DFT results

As measured, S (C2/c) has a = 12.533, b = 10.275 Å (single crystal, 163 K, single-crystal X-ray diffraction, on the paper's own axes) and a density of 2.103 g/cm³ (S10, 163 K).
Q: What does HSE06+D3 give for S (No. 15)?
A: The a-axis lattice constant is 5.585 Å, the unit-cell edge length b is 8.135 Å, the unit-cell edge length c is 5.390 Å, the mass per unit volume is 1.968 g/cm3, the avg. NN distance r$_{NN}$ is 1.970 Å and the β (conventional cell) is 117.9 °.

Q: What does HSE06 give for Li2US3 (C2/m)?
A: The computed band gap is 0.00 eV.

Task: estimate the PET-OMat-S (machine-learned potential) result for MnPdNi$_{6}$ (No. 187) (remark: without LO-TO splitting).
Answer: highest phonon wavenumber at q = 0 (without LO–TO splitting) 279 cm⁻¹

Q: What does HSE06+D3(BJ) give for C$_{2}$N$_{2}$Te$_{3}$ (No. 62)?
A: The computed band gap is 2.32 eV.

Task: estimate the HSE06 result for Ba2GaNbO6 (Fm-3m).
Answer: a-axis lattice constant 8.043 Å, mass per unit volume 6.808 g/cm3 and avg. NN distance r$_{NN}$ 2.165 Å

Task: estimate the PET-OMAD-S (machine-learned potential) result for CuMo$_{8}$ (No. 139) (uniaxial [110] strain of +1.5%).
Answer: cell volume per atom 15.1 Å^3/atom

Q: What does PBEsol+DMFT give for corundum-type V2O3 (R-3c) (at 3 GPa)?
A: The highest long-lived on-site d-electron moment in the paramagnetic (PM) phase is 1.586 μB, the maximum instantaneous local moment of a d shell is 2.048 μB and the m*/m$_{band}$ is 4.685.

Task: estimate the rVV10 result for C$_{16}$H$_{11}$BrO (No. 1) (remark: doubtful).
Answer: effective mass of electrons 5.76 m0

Q: What does LDA give for PdNi$_{2}$ (No. 164) (+1.5% isotropic strain within the (0001) plane)?
A: The orbital moment m$_{orb}$ of the most strongly magnetic element is 0.071 μB.

Q: What does MS1 give for YUO4 (I41/amd)?
A: The magnetic moment per atom is 0.17 μ_B/atom.

Q: What does MACE-MPA-0 (machine-learned potential) give for Zr6OsNi (I4/mmm)?
A: The cell volume per atom is 20.2 Å^3/atom.

Experiment gives Al0.5Ga0.5N (alloy, P63mc) an electronic permittivity of 4.4 (film, in the basal plane, infrared ellipsometry).
Task: estimate the PBEsol result for AlGaN$_{2}$ (No. 156) (uniaxial [0001] strain of +1.2%).
Answer: wavenumber of the lowest-lying optical phonon at the Brillouin zone centre (negative if imaginary) 180.5 cm⁻¹, ε$_{∞}$ (isotropic average) 5.161, static refractive index n(0) averaged over directions 2.272 and Δn (n$_{e}$ − n$_{o}$) 0.049

Q: What does PBEsol give for SrPtF$_{6}$ (No. 225) (remark: doubtful)?
A: The hole conductivity effective mass (directional harmonic mean) is 5.710 m0.

Task: estimate the MN15-L result for WTi$_{2}$O$_{6}$ (No. 5).
Answer: density of electronic states g(E) within roughly 0.2 eV on either side of the Fermi level 0.172 states/eV per atom, spin polarisation in the vicinity of the Fermi level 94.48 % and maximum local spin moment 1.015 μB

Q: What does HISS give for RuVMo$_{2}$N$_{2}$ (No. 38)?
A: The cell volume per atom is 11.3 Å^3/atom.

Q: What does PET-OMAD-S (machine-learned potential) give for InGeP (No. 186)?
A: The cell volume per atom is 21.3 Å^3/atom.

Task: estimate the r2SCAN+rVV10 result for Sc2InTe (R3m).
Answer: density of electronic states g(E) within roughly 0.2 eV on either side of the Fermi level 0.735 states/eV per atom and Fermi velocity averaged over the Fermi surface 2.766 10⁵ m/s

Task: estimate the r²SCAN result for Ba$_{3}$Mn$_{2}$S$_{6}$ (No. 139) (opposite spins on successive (100) layers).
Answer: density of electronic states g(E) within roughly 0.4 eV on either side of the Fermi level 0.317 states/eV per atom and maximum local spin moment 3.752 μB

Task: estimate the rSCAN result for Ba3Sc2HfO9 (P-3m1) (-0.5% biaxial strain in the (0001) plane).
Answer: density of electronic states g(E) within roughly 0.4 eV on either side of the Fermi level 0.795 states/eV per atom

Q: What does mBEEF give for MgPt2Ni (P4/mmm) (no spin)?
A: The density of electronic states g(E) within roughly 0.4 eV on either side of the Fermi level is 0.877 states/eV per atom.

Q: What does PBEsol give for FeCo3Pd (P-1) (P-1 order with 62% unlike pairs)?
A: The mass per unit volume is 9.755 g/cm3, the avg. NN distance r$_{NN}$ is 2.454 Å, the a-axis lattice constant is 5.680 Å, the unit-cell edge length b is 6.664 Å and the unit-cell edge length c is 6.735 Å.

In experiments on TiO2 (phase not stated), the band gap is 3.21 eV (approximate).
Task: estimate the mBEEF result for ramsdellite-type TiO$_{2}$.
Answer: computed band gap 3.01 eV

Task: estimate the PBEsol result for SrCu$_{6}$F$_{8}$ (No. 148) ((0001) in-plane biaxial strain of +2.25%, no out-of-plane cell relaxation) (remark: doubtful: the gap is so narrow that the bands may be inverted).
Answer: effective mass of electrons 1.05 m0

Task: estimate the PBEsol result for In$_{4}$Ga$_{2}$Sb$_{3}$As$_{3}$ (No. 115).
Answer: G$_{Hill}$ 25.05 GPa, aggregate Young's modulus Y (VRH) 64.60 GPa, C11 87.49 GPa, C12 25.77 GPa, C13 39.64 GPa and C33 75.66 GPa